compound & symmetry & system & functional & result & expt. \\
\hline
strontium monoaluminate & P21 & - & r²SCAN & lattice constant a 5.164 Å; lattice parameter b 8.808 Å; cell parameter along the c axis 8.445 Å; lattice parameter β 93.50 degrees & a = 8.447, b = 8.816, c = 5.163 Å (diffraction, on the paper's own axes) \\
potassium triniobate & Cmcm & on the r2SCAN structure & G0W0@PBE & calculated band gap E_g 4.50 eV & optical gap = 3.06 eV (solid-state synthesis, photocatalyst powder) \\
PbCl2-type thorium disulphide & - & - & BEEF-vdW & calculated direct gap E_g^dir 1.25 eV & - \\
Ba2BiFeS5 & Pnma & - & AM05 & lattice constant a 12.029 Å; lattice parameter b 8.815 Å; cell parameter along the c axis 8.776 Å & a = 12.121, b = 8.913, c = 8.837 Å (293 K, diffraction, on the paper's own axes) \\
rubidium tetrachlorocuprate(II) & Cmce & - & revPBE+D3 & elastic constant C33 26.9 GPa; elastic constant C44 12.3 GPa; elastic constant C66 3.4 GPa & - \\
monoclinic dicopper tin trisulfide & - & - & rev-vdW-DF2 & volume per atom 20.3 Å³/atom & volume = 20.06 Å³/atom (293 K, diffraction) \\
lanthanum hexaboride & Pm-3m & - & PBE+D3 & E_form -0.58 eV atom⁻¹ & formation enthalpy = -400.4 kJ/mol (298 K, solution calorimetry in Pt) \\
alpha-Ce3Al & - & - & GGA-PBEsol & volume per atom 24.5 Å³/atom & volume = 29.27 Å³/atom (diffraction) \\
rock-salt SnTe & Fm-3m & - & r²SCAN & B_0 44 GPa & bulk modulus = 37.8 GPa (isotropic average of measured elastic constants) \\
tetragonal CsPb2Br5 & - & - & HSE & volume per atom 36.6 Å³/atom & - \\
PbAlO(BO3) & Pnma & - & BEEF-vdW & B_0 68 GPa & - \\
Pb2Nb2O3(SeO3)4 & C2/c & - & GGA-PBE & E_form -1.46 eV atom⁻¹ & - \\